[G₀W₀@r2SCAN] mullite-type Bi₂Ga₄O₉, start: r²SCAN: minimum direct G0W0 band gap (r2SCAN starting point) = 4.83 eV, difference between the direct and fundamental band gaps (G0W0 from r2SCAN) = 0.02 eV; vs experiment: band gap 2.75 eV (powder)
[G₀W₀@r2SCAN] α-La₂S₃, start: r²SCAN: minimum direct G0W0 band gap (r2SCAN starting point) = 2.06 eV, difference between the direct and fundamental band gaps (G0W0 from r2SCAN) = 0.00 eV; vs experiment: La2S3 (γ, Th3P4-defect structure, I-43d): optical gap 2.9 eV